GGA-PBEsol predicts that Co1 Lu6 Ni4 Rh1 [I4/mmm] has a volume per atom of 17.2 Å³/atom.

GGA-PBEsol predicts that Zr3NbZn2 [P4/mmm] (remark: without LO-TO splitting) has a top zone-centre optical mode of 205 cm^-1.

SOGGA11 gives Ge3 Si1 Ta3 Te4 Zr1 [Cm] a DOS within ~0.4 eV of E$_F$ of 0.418 states/eV per atom.

LDA gives N2 O1 Sr3 Zn1 [P4/mmm] a stiffness matrix element C13 of 44.52 GPa, a stiffness matrix element C33 of 215.4 GPa, a stiffness matrix element C44 of 31.73 GPa, a ν$_H$ of 0.266, a polycrystalline longitudinal sound velocity of 5.509 km/s and a shear sound speed (polycrystalline) of 3.113 km/s.

LDA predicts that Cd1 Mg1 P4 Si2 [I-4] has a ΔH$_f$ of -0.33 eV atom⁻¹.

HSE06 gives B4 Ga1 In1 N6 [Cm] a calculated bandgap of 1.83 eV.

GGA-PBEsol gives Ba4Pt [Pm-3m] a volume per atom of 48.4 Å³/atom.

GGA-PBEsol gives BeZnS2 [P-4m2] a hole eff. mass (directional harmonic avg.) of 0.433 m₀, a Hill-averaged shear modulus G$_H$ of 46.60 GPa, an E$_{Hill}$ of 118.8 GPa, a stiffness matrix element C11 of 157.2 GPa and a stiffness matrix element C12 of 36.13 GPa.

In the lab, C (R-3m) shows a volume of 8.74 Å³/atom (diffraction). LDA predicts that rhombohedral graphite (C) [R-3m] has a volume per atom of 8.6 Å³/atom.

GGA-PBEsol gives PdNi2Ge4 [R-3m] a volume per atom of 15.0 Å³/atom.

r2SCAN+rVV10 predicts that cobalt(II) metasilicate [Pmma] (remark: without LO-TO splitting) has a top zone-centre optical mode of 1113 cm^-1.

GGA-PBEsol predicts that Cu2 Se5 Sr2 Zr1 [C2/m] has a volume per atom of 22.4 Å³/atom.

LDA predicts that HfTi2Te6 [P-31m] (-3% biaxial strain in the (0001) plane) has a DOS within ~0.2 eV of E$_F$ of 0.511 states/eV per atom.

Measurements on unstrained Pt (Fm-3m) find a volume of 15.08 Å³/atom (diffraction). r²SCAN predicts that platinum [Fm-3m] (+1% biaxial strain in the (110) plane) has a volume per atom of 15.4 Å³/atom.

HSE06 predicts that Na2CuNbS4 [I-42m] has a lowest q = 0 optical phonon frequency ν$_{opt}$ (minus sign if imaginary) of 63.37 cm^-1.

SevenNet-0 (machine-learned potential) gives Hf1 Mg1 Pd2 [Fm-3m] a volume per atom of 17.4 Å³/atom.

GGA-PBEsol gives Al1 Cu1 Hg2 S1 Se3 [Cm] a bulk elastic modulus of 63 GPa.

GGA-PBEsol gives B1 In3 N3 P1 [P3m1] (-1% biaxial strain in the (11-20) plane) a strain energy E$_s$ of 2.492 meV/atom and an average of the two in-plane principal stresses (tension taken as positive) of -2.780 GPa.

MS2 predicts that ordered Ge$_{0.375}$Sn$_{0.625}$ [P-43m] (remark: doubtful: it includes the strain energy of another functional's geometry) has a ΔH$_f$ of 0.04 eV atom⁻¹.

SevenNet-0 (machine-learned potential) gives Ga4 Hf1 Sc3 Ta4 [I4mm] (-1.5% uniaxial strain along [100]) a lowest q = 0 optical phonon frequency ν$_{opt}$ (minus sign if imaginary) of 22.14 cm^-1.

r²SCAN predicts that Al1 B2 N3 [I-4m2] (at 4.5 GPa) has an a of 2.699 angstrom, a unit cell dimension c of 11.84 angstrom, a density of 3.489 g/cc, a mean nearest-neighbour (NN) spacing of 1.641 angstrom, a shortest center-to-vertex distance in the N coordination polyhedron of 1.605 angstrom and a largest N–ligand distance in the first coordination shell of 1.612 angstrom.

vdW-DF-cx predicts that Bi2 La2 Lu1 P1 Sb1 Y1 [Pm] has a DOS within ~0.4 eV of E$_F$ of 0.213 states/eV per atom.

HISS predicts that Pt2 S3 Se2 Ta1 Te1 [Cm] (remark: doubtful: it includes the strain energy of another functional's geometry) has an energy relative to the composition-weighted average of TaPt$_2$Se$_5$Te and TaPt$_2$S$_5$Te in their Cm forms of -32.98 meV/atom.

vdW-DF2 predicts that BeZnTe2 [Pmn21] (-1.2% uniaxial strain along [001]) has a calculated bandgap of 1.57 eV.